Simulation summary

With r2SCAN+rVV10, we obtain for chalcopyrite ZnGeP2 [I-42d] a cell volume per atom of 20 Å^3/atom. When it is measured, the volume is 20.05 Å³/atom (diffraction). Calculations on CsAlBr4 [Pnma] (atoms: as cut) with G₀W₀@r2SCAN yield a calculated G₀W₀ quasiparticle band gap of 7.36 eV. Calculations on defect chalcopyrite CdGa2Te4 [I-4] with G₀W₀@r2SCAN (with r2SCAN's spin-orbit coupling added) yield a calculated minimum direct band gap (G0W0+SOC) of 2.00 eV and a calculated difference between the direct and fundamental band gaps (G0W0+SOC) of 0.00 eV. With r2SCAN+U, we obtain for Sr2LaFe2O7 [I4/mmm] a cell volume per atom of 13 Å^3/atom. Calculations on Mo2Te3Se [P3m1] with r2SCAN+rVV10 yield a mass per unit volume of 7.44 g/cm³, a ΔE vs. competing phases of 21 meV atom⁻¹ and a cohesive energy per atom of 4.10 eV atom⁻¹. With r2SCAN, we obtain for interstitial N in La3Co [Pnma] a binding energy (BE) of one additional N atom of 2.89 eV, a volume change on inserting one N atom of -3.2 Å3 and a ΔM_tot of the cell on adding one N atom of -0.89 μ_B. With a hydrogen-like model (on r2SCAN's band mass), we obtain for Ag_i in ZnO (remark: a hydrogen-like estimate) a donor transition level below the conduction band minimum of 0.03 eV and a depth of the deepest CTL from the closest band edge of 0.03 eV. With r2SCAN, we obtain for Sc6IrO12 [R-3] a mass per unit volume of 5.06 g/cm³, a ΔE vs. competing phases of 3 meV atom⁻¹ and a cohesive energy per atom of 6.62 eV atom⁻¹. With r2SCAN, we obtain for RbTbO2 [R-3m] (remark: 4f moments left out) a net magnetization of 0.0 μ_B/atom. Calculations on the (110) surface of Rb2SnO2S [Cmcm] with band alignment (HSE06, as a correction to r2SCAN+rVV10) (remark: about 0.6 eV more on a face of like energy) yield a CBO vs Si (HSE06, most stable facet) of 3.56 eV. Calculations on 6H-perovskite Ba3BiRu2O9 with r2SCAN yield a calculated Eg^dir of 0.84 eV. With r2SCAN, we obtain for the (110) surface of Ba3InN [C2/m] a specific surface energy of 0.3 J m⁻². With HSE06, we obtain for orthorhombic Hf2ZrN4 [Pnma] a calculated Eg^dir of 0.58 eV and a calculated band gap with SOC of 0.58 eV. With PBEsol, we obtain for tetragonal Y4GeSe3 [I4/mmm] a ΔEf of -1.7 eV atom⁻¹. Calculations on orthorhombic Ca2Pd4Ga3 [Cmce] with r2SCAN yield a net magnetization of 0.0 μ_B/atom. With LDA, we obtain for the (10-12) surface plane of hexagonal Sc2GaTe [P6_3/mmc] a specific surface energy of 0.8 J m⁻².